When CaSe (Fm-3m) at ambient pressure is measured, the highest zone-centre phonon is 168 cm⁻¹ (single crystal, infrared reflection).
Q: What does PBE+D3(BJ) give for B1 CaSe (at a pressure of 6 GPa) (remark: without LO-TO splitting)?
A: The highest optical phonon frequency at Γ is 224 1/cm.

Task: estimate the PBEsol result for Ba2BiTaO6 (R-3) (remark: without LO-TO splitting).
Answer: highest optical phonon frequency at Γ 763 1/cm